First-principles data

Ni₃Hf (0001) (R-3m, no. 166), thickness t = 12.7 Å / r2SCAN+rVV10 / vacuum work function: 4.69 eV
B1 ZrC (001), thickness t = 4.7 Å / rVV10 (remark: doubtful) / vacuum work function: 3.20 eV; vs measured: ZrC (Fm-3m): work function = 3.5 eV
NbSe₂, isolated sheet, biaxial strain ε∥ = +2.4% / optB88-vdW / vacuum work function: 5.82 eV
TiSb₂ (101) (I4/mcm, no. 140), thickness t = 8.7 Å / LDA / vacuum work function: 4.45 eV
C40 NbSi2 (P6422), (0001) surface, 11.0 Å film / PBE / vacuum work function: 4.04 eV; vs measured: NbSi2 (P6222): work function = 4.19 eV (298 K)
MnP-type NiSi (001) (Pnma, no. 62), thickness t = 11.2 Å / revPBE / vacuum work function: 4.23 eV; vs measured: NiSi (Pnma): work function = 4.84 eV
SnGe (P-6m2), (0001) surface, 14.1 Å film, hydrogen-capped / PBE / vacuum work function: 4.28 eV
Sc4SSe3Te2, As substituting for Te in a sheet, 1 in 4 / PBE (remark: doubtful) / vacuum work function: 5.63 eV
NbCrC₂, (11-20)-oriented film, thickness ≈ 7 Å, indices referred to the ordered cell, Al substituted for the outermost Cr / r²SCAN (remark: doubtful) / vacuum work function: 3.84 eV
CrCTe (100) (Pmn2₁, no. 31), thickness t = 6.8 Å / AM05 / vacuum work function: 4.24 eV
NiAs-type BiNi (10-10) (P6₃/mmc, no. 194), thickness t = 7.1 Å / PBEsol / vacuum work function: 4.32 eV
NbHf₃N₄ (100) (C2/m, no. 12), thickness t = 5.2 Å / r²SCAN / vacuum work function: 4.33 eV
Al₉Rh₂, (001)-oriented film, slab thickness of about 9 Å / revPBE / vacuum work function: 4.31 eV
NbHfCN (11-20) (R3m, no. 160), thickness t = 9.4 Å / LDA / vacuum work function: 3.65 eV
PdPtFe₂ (110) (Pmmm, no. 47), thickness t = 6.5 Å / PBEsol / vacuum work function: 5.02 eV
TaWTeS3, sheet / LDA+SOC (remark: doubtful) / vacuum work function: 5.32 eV